DFT results

Calculations on CuMnO2 in P-1 (+3% uniaxial strain along [001], other dimensions held) with PBE yield a net magnetization of 0.00 Bohr magnetons per atom. Calculations on Eu4PdIn12 in Im-3m with PBE+U yield a net magnetization of 0.00 Bohr magnetons per atom. Calculations on LaCrGe₃ in P6₃/mmc, no. 194 (+3% uniaxial strain along [11-20]) with PBEsol yield a net magnetization of 0.27 Bohr magnetons per atom. Experiment gives unstrained LaCrGe3 (hexagonal, P63/mmc) a saturation moment per atom of 0.25 μB. With LDA, we obtain for Li₂InFeO₄ in I4̄m2, no. 119 (+1.2% shear strain between [100] and [001]) a net magnetization of 0.33 Bohr magnetons per atom. With PBEsol, we obtain for Zr₃VN₄ in Pm3̄m, no. 221 (+0.5% biaxial strain in the (001) plane) a net magnetization of 0.00 Bohr magnetons per atom. Calculations on Cr2MoO9 in Cmmm (on the lattice of W2MoO9) with PBEsol yield a net magnetization of 0.04 Bohr magnetons per atom. Calculations on FeO (iron monoxide) in I4̄m2, no. 119 (at 6 GPa) with WC yield a net magnetization of 0.00 Bohr magnetons per atom. With PBE, we obtain for YMn₆Sn₆ (Y166) in P6/mmm, no. 191 (+1.2% uniaxial strain along [0001]) a net magnetization of 1.01 Bohr magnetons per atom. With PBEsol, we obtain for CrFeSb₂ in P3̄m1, no. 164 a net magnetization of 0.63 Bohr magnetons per atom. Calculations on KAuMnS₂ in I4̄m2, no. 119 with PBEsol (remark: not the ground state) yield a net magnetization of 1.00 Bohr magnetons per atom. Calculations on Cr2SbTe in P-6m2 (+2.4% biaxial strain in the (0001) plane) with AM05 yield a net magnetization of 1.49 Bohr magnetons per atom. With optB88-vdW, we obtain for spinel nickel(II) chromite in Fd3̄m, no. 227 (+3% biaxial strain in the (001) plane) a net magnetization of 0.57 Bohr magnetons per atom. When unstrained NiCr2O4 (spinel, Fd-3m) is measured, the saturation moment per atom is 0.0457 μB. Calculations on chromite (FeCr₂O₄) with r²SCAN+rVV10 yield a net magnetization of 0.29 Bohr magnetons per atom. In the lab, FeCr2O4 (Fd-3m) shows a saturation moment per atom of 0.12 μB (spinel, 4.2 K, at 10 kOe). Calculations on γ′-tetracobalt nitride (+2.25% shear strain between [001] and [110]) with PBE yield a net magnetization of 1.27 Bohr magnetons per atom. Calculations on MnMoP₂ in P6̄m2, no. 187 (at 3 GPa) with r²SCAN yield a net magnetization of 0.00 Bohr magnetons per atom. Calculations on LiCr₃Fe₃P₄ in P6̄m2, no. 187 with PBE yield a net magnetization of 0.54 Bohr magnetons per atom. Calculations on RbNiP₃O₉ in R3, no. 146 with PBE yield a net magnetization of 0.14 Bohr magnetons per atom. Calculations on Na₁₄Ni₂O₉ in P3̄, no. 147 with r²SCAN yield a net magnetization of 0.16 Bohr magnetons per atom. With PBE, we obtain for MnFeCo3Ni3 in P-4m2 (-1% biaxial strain in the (001) plane) a net magnetization of 1.47 Bohr magnetons per atom. With r²SCAN, we obtain for TiMo₃Co₈ in P4̄m2, no. 115 a net magnetization of 1.31 Bohr magnetons per atom. With r²SCAN, we obtain for Rb₄Fe₂O₅ in C2/c, no. 15 a net magnetization of 0.00 Bohr magnetons per atom. With r²SCAN, we obtain for MnAl2Te4 in Fmm2 (-2.4% biaxial strain in the (001) plane) a net magnetization of 0.00 Bohr magnetons per atom. With rev-vdW-DF2, we obtain for CuFeOTe in P4/nmm (-1.2% biaxial strain in the (001) plane) a net magnetization of 0.84 Bohr magnetons per atom. With TPSS, we obtain for a two-dimensional crystal of NiI₂ (nickelous iodide) a net magnetization of 0.67 Bohr magnetons per atom. With PBEsol, we obtain for WReS₃Se in P3m1, no. 156 a net magnetization of 0.00 Bohr magnetons per atom. Calculations on WFe₂Al in Fm3̄m, no. 225 with r²SCAN (remark: not the ground state) yield a net magnetization of 0.23 Bohr magnetons per atom. Calculations on Ba₃MnNiO₆ in C2/c, no. 15 with PBE+U yield a net magnetization of 0.46 Bohr magnetons per atom. With r²SCAN, we obtain for KSrNiO₃ in Cmce, no. 64 a net magnetization of 0.00 Bohr magnetons per atom. Calculations on Co in Fm-3m (spins alternating (111) planes) with PBEsol yield a net magnetization of 0.00 Bohr magnetons per atom. As measured, Co (fcc, Fm-3m) has a saturation moment per atom of 1.75 μB (0 K). Calculations on Ge₂VSbTe₅ in P3m1, no. 156 with PBE+D2 yield a net magnetization of 0.23 Bohr magnetons per atom. Calculations on Co₂Pd in P3̄m1, no. 164 (+1.5% biaxial strain in the (0001) plane) with PBEsol yield a net magnetization of 1.25 Bohr magnetons per atom. Calculations on FeNiSn2 in P6/mmm (at 6 GPa) with PW91 yield a net magnetization of 0.44 Bohr magnetons per atom.